According to PET-OMAD-S (machine-learned potential), IrAuGe2 in Pmn2_1 has a ΔH_f of -0.14 eV per atom.
At the GLLB-SC level, CsPbBrCl2 perovskite in P4/mmm (biaxially strained by -3% in the (100) plane, cell otherwise fixed) shows an average electron effective mass of 0.22 m_e.
At the r2SCAN level, ordered Hf0.5Ti0.5Se2 in Cmmm (+3% strain applied along the [100] axis) shows a calculated band-gap energy of 0.00 eV.
According to LDA, Y4Te3 in R-3m has a volume per atom of 28.5 Å³ per atom.
According to MACE-MPA-0 (machine-learned potential), Li3Cu4NbO8 in C2/m (-2.4% strain applied along the [001] axis) has an E(ε) − E(0) of 2.911 meV atom⁻¹ and a uniaxial stress σ (positive in tension) of -3.940 GPa.
At the rev-vdW-DF2 level, MgAl2HfO6 in P4/mmm shows an orientationally averaged effective hole mass (harmonic average) of 1.796 m_e.
At the PET-OMAD-S (machine-learned potential) level, GaAlAsSb in P3m1 shows a volume per atom of 25.6 Å³ per atom.
At the PBE level, CdSnO3 in R32 shows an a of 5.629 Å, a c-axis lattice parameter of 14.57 Å, a ρ of 6.954 g cm⁻³ and an avg. NN distance r_NN of 2.129 Å. In experiments on CdSnO3 (perovskite type, Pnma), the density is 7.615 g/cm³ (X-ray cell volume).
At the SevenNet-0+D3(BJ) (machine-learned potential) level, ordered GaTe0.25Se0.75 in P3m1 (+0.5% strain applied along the [0001] axis) shows an E(ε) − E(0) of 0.073 meV atom⁻¹ and a uniaxial stress σ (positive in tension) of 0.164 GPa.
At the r2SCAN level, ordered Ta0.75Nb0.25C in Pmmm (remark: doubtful) shows a near-Fermi-level density of states (DOS, window half-width ≈ 0.2 eV) of 0.301 states/eV per atom.
At the PBE level, In3Al2BN6 in P31m (-0.5% uniaxial strain along [0001]) shows a mean lateral strain ε_lat of 0.133 %.
According to PET-OMat-S (machine-learned potential), a sheet of HfSnS4 has a ΔH_f of -0.94 eV per atom.
According to r2SCAN, TiN has a near-Fermi-level density of states (DOS, window half-width ≈ 0.2 eV) of 0.413 states/eV per atom and an average band velocity magnitude at E_F of 7.246 10⁵ m/s.
According to PBEsol, Zr2Cr2WRe in C2/m (fixed Zr2V2WRe cell) has a calculated band-gap energy of 0.00 eV.
At the PET-OMat-S (machine-learned potential) level, CuPt-ordered In0.5Ga0.5Sb (biaxially strained by -2.25% in the (0001) plane, cell otherwise fixed) (remark: without LO-TO splitting) shows a maximum zone-center phonon frequency (no LO-TO splitting) of 204 1/cm.
According to GFN1-xTB (tight binding), 3R-MoSe2 in R3m (biaxially strained by +1.5% in the (0001) plane, cell otherwise fixed) (remark: doubtful: it relaxed to a cell whose proportions differ from the given one's by over 8%) has a lowest zone-center optical phonon frequency (negative if imaginary) of 127.8 1/cm.
According to SevenNet-0 (machine-learned potential), HfNbN2 in C2 has a ΔH_f of -1.42 eV per atom.
According to PBEsol, B2 AgZn has a ΔH_f of -0.06 eV per atom. In the lab, it shows a formation enthalpy of -13 kJ/mol.
According to MACE-MPA-0 (machine-learned potential), KLaBiTaO6 in P4mm has a ΔH_f of -2.60 eV per atom.
According to PBE, ZrTiGe2 in R-3m has a volume per atom of 19.0 Å³ per atom.
According to r²SCAN+D3(BJ), B2NAs in Cmm2 has a volume per atom of 14.0 Å³ per atom.
According to vdW-DF-cx, ZnGeN2 in R3m has an elastic modulus C44 of 69.74 GPa.
At the PBEsol level, La2Ag17 in R-3m shows a calculated band-gap energy of 0.00 eV.
According to PBE, CdZnW2O8 in P2 has a lowest zone-center optical phonon frequency (negative if imaginary) of 63.93 1/cm.